Calculated properties

At the DFT (LDA) level, a (001) slab of tetragonal Na4OBr2 (space group I4/mmm) (21.8 Å film) (remark: doubtful: the cell may not be fully relaxed) shows an ionization potential of 4.47 eV. At the DFT (r2SCAN) level, a (100) slab of tetragonal sodium zinc antimonide (space group P4/nmm) (4.4 Å film) shows an ionization potential of 3.45 eV. At the SCAN level, the (11-20) surface of AgCuGa2O4 (space group P-6m2) (6.0 Å film) shows an ionization potential of 4.93 eV. At the HSE06@PBE level, a 2D sheet of α-tin(II) selenide (space group Pnma) (4 layers) shows an ionization potential of 4.61 eV. When SnSe (orthorhombic (GeS-type, Pnma)) is measured, the ionisation energy is 4.92 eV ((100) face, XPS secondary cut-off). At the HSE06@PBE level, a (11-20) slab of trigonal Mg2PCl (space group P3m1) (7.9 Å film) shows an ionization potential of 5.49 eV. According to DFT (PBE), the (110) surface of AlSb (space group F-43m) (19.8 Å film) has an ionization potential of 4.81 eV. Experimentally, the (110) surface of AlSb (F-43m) has an ionisation energy of 5.22 eV ((110) face). At the vdW-DF level, a (11-20) slab of rhombohedral NaInSe2 (space group R-3m) (6.0 Å film) shows an ionization potential of 4.62 eV. According to DFT (PBEsol), a (010) slab of orthorhombic magnesium germanium nitride (6.6 Å film) has an ionization potential of 5.47 eV. According to DFT (PBEsol), the (110) surface of PbSn4Se5 (space group I4/mmm) (9.0 Å film) has an ionization potential of 4.07 eV. According to hybrid DFT (HSE06), a (11-20) slab of rhombohedral InAlSbBi (space group R3m) (6.9 Å film) has an ionization potential of 4.84 eV. At the DFT (PBE) level, the (11-20) surface of Ga2AlSb3 (space group P3m1) (6.6 Å film) shows an ionization potential of 4.69 eV. At the DFT (LDA) level, a sheet of BiSbSe2Te (space group R3m) (3 layers) shows an ionization potential of 5.48 eV.